First-principles data

crystal & symmetry & functional & volume [Å³/atom] & expt. \\
\hline
SrIr2Ge2 & #139 & r²SCAN & 19.0 & - \\
ScWO4 & #65 & r2SCAN+U & 11.7 & - \\
Cs3VO(CO3)(O2)2 & #8 & r²SCAN & 19.0 & volume 18.91 Å³/atom (296 K, diffraction) \\
Rb2HfW3O12 & #166 & r²SCAN & 15.6 & - \\
AgSiBO4 & #82 & r²SCAN & 11.2 & - \\
ordered Mo3Ga0.5Al0.5 & #200 & r²SCAN & 15.1 & - \\
Ag2MnS3 & #9 & r²SCAN & 21.6 & - \\
LuPtAl & #62 & r²SCAN & 18.7 & - \\
TiAu4 & Immm & r²SCAN & 17.2 & - \\
Sr2Ni2ZrS5 & C2/m & r²SCAN & 20.0 & - \\
CaCd2O3 & #164 & r²SCAN & 13.2 & - \\
Sr2CuAg3Sn4 & #115 & r²SCAN & 24.8 & - \\
ordered Ba0.5Sr0.5Pt & #187 & r²SCAN & 29.1 & - \\
Hf6CO & C2/m & r²SCAN & 17.7 & - \\
Ca3CuAu3 & #12 & r²SCAN & 23.3 & - \\
C24H28N2O6 & #2 & r2SCAN+rVV10 & 8.7 & - \\